Computed values

[PET-MAD-S 1.6+D3(BJ) (machine-learned potential)] Ra3BaO4 (Cmmm) (remark: without LO-TO splitting): highest Γ-point phonon frequency = 345 cm-1
[HSE06] ZrV4W (F-43m) (remark: without LO-TO splitting): highest Γ-point phonon frequency = 316 cm-1
[CHGNet 0.3.0 (machine-learned potential)] Ba2MgInZn2Ga4 (C222), -1.5% biaxial strain in the (001) plane, other dimensions held (remark: without LO-TO splitting): highest Γ-point phonon frequency = 192 cm-1
[HSE06] Pd2PtCu (P4/mmm), on the lattice of Pd2PtAu (remark: without LO-TO splitting): highest Γ-point phonon frequency = 179 cm-1
[r2SCAN] Ti3Mo2Pt (P4/mmm), at 4 GPa (remark: without LO-TO splitting): highest Γ-point phonon frequency = 308 cm-1
[SevenNet-0 (machine-learned potential)] LaCu2InO4 (P-3m1), -1.5% biaxial strain in the (0001) plane (remark: without LO-TO splitting): highest Γ-point phonon frequency = 751 cm-1
[r2SCAN] Au2AgPdIn2 (C2) (remark: doubtful: the cells may differ in a second way, such as a distortion that only some of them made, so their differences needn't come from the stated change; without LO-TO splitting): highest Γ-point phonon frequency = 155 cm-1
[r2SCAN] FrPb2F5 (I4/mmm) (remark: without LO-TO splitting): highest Γ-point phonon frequency = 285 cm-1
[r2SCAN] CsFeF6 (R-3m) (remark: without LO-TO splitting): highest Γ-point phonon frequency = 682 cm-1
[r2SCAN] Hg3ZnS2Te2 (Pmm2), +2.4% biaxial strain in the (001) plane (remark: without LO-TO splitting): highest Γ-point phonon frequency = 240 cm-1
[EAM (force field)] Pd3Au (I4/mmm), -2.25% biaxial strain in the (100) plane, other dimensions held (remark: without LO-TO splitting): highest Γ-point phonon frequency = 213 cm-1
[LDA] HgSnS2 (P63mc) (remark: without LO-TO splitting): highest Γ-point phonon frequency = 338 cm-1
[r2SCAN] La3As2S (Immm) (remark: without LO-TO splitting): highest Γ-point phonon frequency = 216 cm-1
[PET-MAD-S 1.6 (machine-learned potential)] Ru3AuAl4 (Pmmm) (remark: without LO-TO splitting): highest Γ-point phonon frequency = 370 cm-1
[HSE06] SiC (P3m1), +3% uniaxial strain along [11-20], other dimensions held (remark: without LO-TO splitting): highest Γ-point phonon frequency = 940 cm-1 [lab value: unstrained SiC (3C (zinc blende), F-43m): highest zone-centre phonon = 797.5 cm⁻¹ (292 K, FTIR reflectance)]
[r2SCAN] ZrAl3-type Pd3In (I4/mmm), -1% biaxial strain in the (100) plane (remark: without LO-TO splitting): highest Γ-point phonon frequency = 206 cm-1
[SevenNet-l3i5 (machine-learned potential)] Cd3Al3Sb3SO2 (Cm) (remark: without LO-TO splitting): highest Γ-point phonon frequency = 619 cm-1
[LDA] In2Ga2As3Sb (P3m1) (remark: without LO-TO splitting): highest Γ-point phonon frequency = 253 cm-1
[MACE-MPA-0 (machine-learned potential)] CdZn3Se3Te (Cm), -3% uniaxial strain along [001] (remark: without LO-TO splitting): highest Γ-point phonon frequency = 188 cm-1
[PBEsol] AuIn2 (Fm-3m), +0.8% uniaxial strain along [111] (remark: without LO-TO splitting): highest Γ-point phonon frequency = 120 cm-1
[HSE06] CsZn4BiAs2 (P4/mmm), at 1 GPa (remark: without LO-TO splitting): highest Γ-point phonon frequency = 221 cm-1
[HSE06] MnCrB2 (Amm2), on the lattice of WCrB2 (remark: doubtful: the cells may be in different spin or electronic states, so their differences needn't come from the stated change; without LO-TO splitting): highest Γ-point phonon frequency = 692 cm-1
[HSE06] Ca2CdWO6 (R3) (remark: without LO-TO splitting): highest Γ-point phonon frequency = 824 cm-1
[PET-OMAD-S (machine-learned potential)] Cd5ZnSeS3Te2 (Cm), -3% biaxial strain in the (010) plane (remark: without LO-TO splitting): highest Γ-point phonon frequency = 304 cm-1
[HISS] CaMnF6 (R-3), -3% uniaxial strain along [0001] (remark: without LO-TO splitting): highest Γ-point phonon frequency = 680 cm-1
[HSE06] KInSTe (Cc), on the lattice of AgInSTe (remark: without LO-TO splitting): highest Γ-point phonon frequency = 359 cm-1
[LDA] TaF4 (I4/mmm), -1% biaxial strain in the (001) plane (remark: without LO-TO splitting): highest Γ-point phonon frequency = 621 cm-1
[PBEsol] MgHgZn2Se4 (R3m) (remark: without LO-TO splitting): highest Γ-point phonon frequency = 303 cm-1
[PBEsol] TaNb2Mo2Rh (I4mm), at 8 GPa (remark: without LO-TO splitting): highest Γ-point phonon frequency = 270 cm-1
[r2SCAN] Li2CsCl3 (Immm) (remark: without LO-TO splitting): highest Γ-point phonon frequency = 358 cm-1
[rVV10] SAt (P-1) (remark: without LO-TO splitting): highest Γ-point phonon frequency = 412 cm-1
[BEEF-vdW] Pb3SnS4 (R-3m) (remark: without LO-TO splitting): highest Γ-point phonon frequency = 226 cm-1